| formula | symmetry | case | method | result | experiment |
|---|---|---|---|---|---|
| zinc cyanamide (ZnCN2) | I-4m2 | - | B3LYP | volume 14 Å³ per atom | ZnCN2 (I-42d): volume = 13.16 Å³/atom (293 K, diffraction) |
| BeCuSi3As5 | P1 | temperature: 300 | Boltzmann equation in PET-MAD, on a structure that the potential relaxed and DFT didn't | mean lattice thermal conductivity at 300 K by the Boltzmann equation in a learned potential 23.50 W/(m K); lattice thermal conductivity in its best direction at 300 K by the Boltzmann equation in a learned potential 24.57 W/(m K); lattice thermal conductivity in its worst direction at 300 K by the Boltzmann equation in a learned potential 22.82 W/(m K); ratio of the best direction's lattice thermal conductivity to the worst's at 300 K by the Boltzmann equation in a learned potential 1.08; mean lattice thermal conductivity with one isotope of each element at 300 K by the Boltzmann equation in a learned potential 23.68 W/(m K); mean width of the phonons, as a share of their frequency, at 300 K by the Boltzmann equation in a learned potential 0.57 % | - |
| WHfRbCsB2O9 | P2_1 | - | HSE06 | calculated band gap 5.7 eV | - |
| Na2Zn15Al2 intermetallic | R-3m | wavelength: 633, thickness: 10 | PBEsol | mean absorption of a small sphere in water from 400 to 700 nm 7.2 μm² per μm³; mean absorption of a small sphere in water from 700 to 1350 nm 2.2 μm² per μm³; mean ε2 of the transitions between bands from 800 to 2500 nm 78.5 | - |
| lithium tungsten selenide Li2WSe4 | I-4 | - | r2SCAN+rVV10 | shear modulus 9 GPa; Young's modulus 23 GPa | - |
| PTO (PbTiO3) | R3m | - | HSE06, of the electrons alone, at long wavelengths | birefringence 0.160; refractive index 2.457 | PbTiO3 (P4mm): refractive index = 2.668 (ceramic, at 633 nm, 300 K, ellipsometry) |
| Hf2IrAl3 intermetallic | R-3m | - | r2SCAN | bulk modulus 164 GPa | - |
| ScSbS3 | R3m | - | r2SCAN+rVV10 | energy of formation -1.2 eV per atom | - |
| indium gallium selenide InGaSe5 | Cc | - | r2SCAN | density 4.88 g/cm³; energy above competing phases 37 meV/atom; cohesive energy 3.02 eV/atom | - |
| MgSb2O6 | P42/mnm | (110) surface | r2SCAN | ionization potential 7.7 eV | - |
| lead antimonide Pb4Sb3 | R-3m | - | G0W0 from r2SCAN | lifetime of electrons at 2 eV by G0W0 11.2 fs; inelastic mean free path of electrons at 2 eV by G0W0 13.6 nm; inelastic mean free path of electrons at 5 eV by G0W0 2.4 nm; lifetime of holes at 2 eV by G0W0 4.7 fs; inelastic mean free path of holes at 2 eV by G0W0 3.2 nm | - |
| Al2BeCSe2 | I-4m2 | - | r2SCAN | energy of formation -0.6 eV per atom | - |
| ordered In0.5Al0.5Sb | I-42d | - | r2SCAN | energy of formation -0.3 eV per atom | - |
| Ca2Hf3O8 | C2/m | - | PBE0 | calculated least direct gap 6.74 eV; calculated band gap with spin-orbit coupling 6.60 eV; density 6.71 g/cm³; energy above competing phases 46 meV/atom | - |
| HfTa2 | P-3m1 | spin-orbit: if heavy | Eliashberg theory (on r2SCAN's linear response, with PBEsol's spin-orbit correction) | coherence length without defects in r2SCAN, with any correction for spin-orbit coupling 14 nm; spread of the superconducting gap over the Fermi surface in r2SCAN, with any correction for spin-orbit coupling 25 %; product of λ and the phonons' mean square energy in r2SCAN, with any correction for spin-orbit coupling 186 meV² | - |
| Li2Sr3Ge3 | Cmcm | (110) surface | r2SCAN+rVV10 | work function 2.6 eV | - |
| Na2Ba6Pd intermetallic | Fm-3m | - | optB86b-vdW | energy of formation -0.1 eV per atom | - |
| GeNb2N4 | P4_12_12 | - | r2SCAN | net moment 0.0 μB per atom | - |
| WRu3 intermetallic | P6_3/mmc | - | PBEsol | mean linear thermal expansion at 300 K in the full quasi-harmonic approximation by PBEsol 6.6 10⁻⁶/K; share of the positive part of the expansion at 300 K that modes with a negative Grüneisen parameter cancel, by PBEsol 0.00 % | - |
| vanadium(V) oxide (V2O5) | P4/n | - | r2SCAN+U | static permittivity 29 | V2O5 (Pmmn): static permittivity = 13.84 |
| L10 NiCo | P4/mmm | (100)-oriented surface | r2SCAN | surface energy 2.7 J/m² | - |
| wurtzite MgTe | P63mc | - | Meep, on r2SCAN+rVV10 with the gap of HSE06 | wire-grid extinction ratio at 248 nm 47.4 dB; wire-grid transmittance at 248 nm 29 % | - |
| GaBa2PSe2 | Pnma | - | r2SCAN | net moment 0.0 μB per atom | - |
| CoAsO4 | Cmmm | (010)-oriented surface, treated as non-magnetic | r2SCAN | surface energy 0.9 J/m² | - |